Computed values

cubic ZrO2 [Fm-3m, #225] (under 6 GPa) was studied in GW (G0W0@LDA), where its computed minimum direct energy gap equals 5.464 eV. Measurements on ZrO2 (monoclinic, P21/c) at ambient pressure find a smallest direct gap of 5.3 eV (electron energy loss spectroscopy).
Within PBE, La3TaO7 [Cmmm, #65] (-0.5% biaxial strain parallel to (001)) is found to have a computed band gap Eg of 3.53 eV. Experiment gives unstrained La3TaO7 (orthorhombic weberite, Cmcm) a band gap of 4.6 eV.
Within PBE, HfTiNbN3 [P3m1, #156] is found to have a mean density of states in a window of roughly ±0.2 eV centred on EF of 0.365 states/eV per atom.
Within PBE, Ga3NSb2 [Imm2, #44] (remark: doubtful) is found to have a mean density of states in a window of roughly ±0.2 eV centred on EF of 0.113 states/eV per atom.
Within LDA (VWN), Zr3VS8 [P2/m, #10] is found to have a magnetic moment of 0.08 μ_B/atom.
W3MoS2Te6 [Pm, #6] (+2% biaxial strain parallel to (001)) was studied in PBE+D3(BJ), where its V/N equals 23.4 Å3/atom.
Within optB88-vdW, TaMo2S3Se3 [P3m1, #156] is found to have a V/N of 20.2 Å3/atom.
Mg3CdF8 [Cmcm, #63] was studied in PBE, where its heat of formation equals -3.27 eV atom⁻¹.
In2AlGaN4 [Cm] (+1% biaxial strain in the (100) plane, other dimensions held) was studied in PBEsol, where its mean NN distance equals 1.988 Å, its shortest center-to-vertex distance in the Ga coordination polyhedron equals 1.977 Å and its maximum first-shell bond length around gallium equals 2.022 Å.
Within PBEsol, Ba2LaTaS6 [Fm-3m] (at 4 GPa) is found to have a V/N of 25.5 Å3/atom.
Ni2AlAs [Pmn2_1, #31] (-0.8% biaxial strain parallel to (001)) was studied in LDA, where its V/N equals 12.5 Å3/atom.
In2O3 [P3_121, #152] (+0.5% biaxial strain parallel to (11-20)) was studied in r²SCAN, where its (11-20) out-of-plane strain equals -0.463 %.
Within r²SCAN, NiCu2Al3 [Fmm2] (on the lattice of IrCu2Al3) is found to have a mean density of states in a window of roughly ±0.2 eV centred on EF of 0.406 states/eV per atom.
wurtzite ZnSe was studied in PBEsol, where its directionally averaged hole effective mass (harmonic mean) equals 0.242 m₀. Experimentally, ZnSe (phase not stated) has a hole mass of 0.6 m_e (300 K, zincblende and wurtzite not distinguished).
VTaO4 [R-3m, #166] was studied in PET-OMat-S+D3(BJ) (machine-learned potential) (remark: without LO-TO splitting), where its highest Γ-point phonon frequency equals 679 cm-1.
Within PET-OMat-S (machine-learned potential), Mn2CoPd [P4/mmm, #123] is found to have a V/N of 13.5 Å3/atom.